Computed values

AgAuGa2S4 (space group P2221) by DFT (PBEsol) => mean atomic volume 20.8 Å³ per atom
cesium lanthanum cadmium telluride CsLaCdTe3 (space group No. 63), +1.5% uniaxial strain along [100] by hybrid DFT (HSE06) => mean atomic volume 41.5 Å³ per atom [experiment: unstrained CsLaCdTe3 (Cmcm): volume 39.28 Å³/atom (293 K, diffraction)]
Y3ZnGa2 (space group I4/mmm), +1.5% biaxial strain in the (001) plane by DFT (r2SCAN) => mean atomic volume 22.9 Å³ per atom
Cr-Ga compound CrGa (space group No. 221), +0.8% uniaxial strain along [111] by MACE-MPA-0 (machine-learned potential) => mean atomic volume 14.6 Å³ per atom [experiment: unstrained CrGa (R-3m): volume 13.78 Å³/atom (diffraction)]
Sc-Ir-Ni-Pt compound Sc2IrNi2Pt (space group No. 2) by PET-OMat-S (machine-learned potential) => mean atomic volume 15.4 Å³ per atom
NaAlAs (space group C2/m) by DFT (PBEsol) => mean atomic volume 21.9 Å³ per atom
zirconium orthogermanate (space group No. 12) by DFT (r2SCAN) => mean atomic volume 13.0 Å³ per atom [experiment: ZrGeO4 (I41/a): volume 10.41 Å³/atom (diffraction)]
Nb-W-Mo compound Nb4W2Mo3 (space group No. 164), -0.5% biaxial strain in the (0001) plane by PET-OMat-S (machine-learned potential) => mean atomic volume 16.8 Å³ per atom